Computed values

PET-OMAD-S+D3(BJ) (machine-learned potential) predicts that Al2ScGaN4 (space group R3m) has a lowest optical phonon at the zone centre (negative if imaginary) of 139.8 cm⁻¹, a mean lattice thermal conductivity at 300 K of 13.55 W/(m K), a lattice thermal conductivity across the c axis at 300 K of 16.08 W/(m K) and a mean lattice thermal conductivity at 300 K with a single isotope of each element of 13.61 W/(m K). DFT (PBEsol) predicts that Mg3Zn5S8 (space group P3m1) has a lowest optical phonon at the zone centre (negative if imaginary) of 26.16 cm⁻¹, a mean lattice thermal conductivity at 300 K of 13.34 W/(m K), a lattice thermal conductivity across the c axis at 300 K of 15.90 W/(m K), a lattice thermal conductivity along the c axis at 300 K of 8.218 W/(m K) and a mean lattice thermal conductivity at 300 K with a single isotope of each element of 13.92 W/(m K). DFT (PBEsol) gives CaRhSn5 (space group P4/mmm) a volume of 23.7 Å³/atom. r2SCAN meta-GGA predicts that the copper zinc gallium sulfide CuZn₂GaS₄ (space group I-4) has a volume of 19.1 Å³/atom. In experiments on CuZn2GaS4 (I-42m), the volume is 19.03 Å³/atom (299 K, diffraction). r²SCAN+D3(BJ)-ATM gives the strontium tin oxide SrSnO₃ (space group Cmcm) an energy of formation of -2.47 eV/atom. TPSS predicts that Y₄NO₃ (space group Pm-3m) has a volume of 14.0 Å³/atom. r2SCAN meta-GGA predicts that AcZn2PAs2N2 (space group Fmm2) (remark: doubtful: the gap is so narrow that the bands may be crossed or inverted) has a computed band gap of 0.12 eV. GW (G₀W₀@HSE06) gives CsIF6 (space group R-3) (-1% biaxial strain in the (10-10) plane) a computed band gap of 7.37 eV. DFT (PBEsol) predicts that the yttrium silver gold sulfide Y₂AgAuS₄ (space group Pm) has a mean electronic relative permittivity of 8.239 and a long-wavelength refractive index (mean over directions) of 2.870. PBEsol+DMFT gives Hf2TiS2Se4 (space group P3m1) (-1.5% biaxial strain in the (0001) plane) a largest lasting moment of a d shell in the paramagnet of 0.059 μB, a largest instantaneous moment of a d shell of 1.458 μB and a mass enhancement of the quasiparticles of 1.083. DFT (PBEsol) predicts that VAg₃S₃Se (space group R3m) (remark: without LO-TO splitting) has a top optical phonon of 392 cm-1. r2SCAN meta-GGA predicts that PtRuNi2Si2 (space group P4mm) has a lowest optical phonon at the zone centre (negative if imaginary) of 107.1 cm⁻¹.